Calculated properties

DFT-PBE run on BaCsBr2Cl (space group Pnma, #62) finished: cell volume per atom = 41.0 Å3/atom
DFT-HSE06 run on MgSO4 (space group I-4, #82) finished: cell volume per atom = 17.7 Å3/atom; vs measured: MgSO4 (Pnma): volume 11.35 Å³/atom (293 K, diffraction)
r²SCAN+U+rVV10 run on alpha-FeO2H finished: cell volume per atom = 8.6 Å3/atom; vs measured: volume 8.63 Å³/atom (273 K, diffraction)
DFT-r2SCAN run on PdGeF8 (space group C2, #5) finished: cell volume per atom = 11.7 Å3/atom
r²SCAN+rVV10 run on Pb2Cs2S3 (space group R-3m, #166) finished: cell volume per atom = 40.4 Å3/atom
DFT-r2SCAN run on PrLuO3 (space group Cmcm) finished: cell volume per atom = 14.1 Å3/atom
DFT-PBE run on famatinite Cu3SbS4 finished: cell volume per atom = 20.0 Å3/atom; vs measured: volume 19.55 Å³/atom (diffraction)
DFT-r2SCAN run on BiBaFrO4 (space group I4mm, #107) finished: cell volume per atom = 19.4 Å3/atom
r²SCAN+U run on NiMnB2O6 (space group R-3, #148) finished: cell volume per atom = 8.6 Å3/atom
r²SCAN+U run on Fe2CaSrO5 (space group Cm, #8) finished: cell volume per atom = 13.0 Å3/atom
r²SCAN+U run on Sr2NiUO6 (space group C2/m) finished: cell volume per atom = 13.6 Å3/atom
DFT-r2SCAN run on TiFe5S8 (space group R-3m, #166) finished: cell volume per atom = 17.6 Å3/atom
r²SCAN+rVV10 run on TlAlTi2O6 (space group Cm) finished: cell volume per atom = 13.2 Å3/atom
r²SCAN+U run on GaFe2F3 (space group C2, #5) finished: cell volume per atom = 16.8 Å3/atom
DFT-PBE run on WBe2 (space group P6/mmm) finished: cell volume per atom = 10.3 Å3/atom
DFT-r2SCAN run on Ga3Sr2Si (space group P-6m2, #187) finished: cell volume per atom = 24.8 Å3/atom
DFT-r2SCAN run on Mn10K3Ge2As5 (space group P4mm, #99) finished: cell volume per atom = 21.4 Å3/atom
DFT-PBE run on CuNdS2 (space group P2_1/c, #14) finished: cell volume per atom = 20.1 Å3/atom; vs measured: volume 19.83 Å³/atom (diffraction)
DFT-PBE run on Sc2O3 (space group Immm, #71) finished: cell volume per atom = 12.8 Å3/atom; vs measured: Sc2O3 (Ia-3): volume 11.96 Å³/atom (diffraction)
rev-vdW-DF2 run on Te7Br2 (space group C2/m, #12) finished: cell volume per atom = 32.7 Å3/atom
DFT-r2SCAN run on KCN (space group Imm2, #44) finished: cell volume per atom = 22.7 Å3/atom
r²SCAN+U run on Ac2NiTcO6 (space group P4/mmm) finished: cell volume per atom = 12.8 Å3/atom
r²SCAN+U run on CoMgTb2O6 (space group P2_1/c, #14) finished: cell volume per atom = 10.8 Å3/atom
r²SCAN+U run on FeMn2ZnO4 (space group Cmmm, #65) finished: cell volume per atom = 10.5 Å3/atom